Computed values

We ran DFT-HSE06 on BaGe2P2 (space group P4_2mc) and found that its calculated min. direct gap is 1.35 eV and its calculated band gap with SOC is 1.25 eV.

When Ti4Ni2O (Fd-3m) is measured, the volume is 12.98 Å³/atom (diffraction). We ran DFT-r2SCAN on Ti4Ni2O (space group Fd-3m) and found that its volume per atom is 12.8 Å3/atom.

We ran G0W0 from HSE06 on AgZn2GaS4 (space group I-42m) and found that its minimum direct energy gap E_g from HSE06-based G₀W₀ is 3.20 eV and its excess of the smallest direct quasiparticle bandgap over the fundamental one in one-shot GW from HSE06 is 0.00 eV.

When TaCo2B2(110) (space group I4/mmm) (spin-paired calculation) is calculated with DFT-r2SCAN, the specific surface energy is 3.40 J/m2.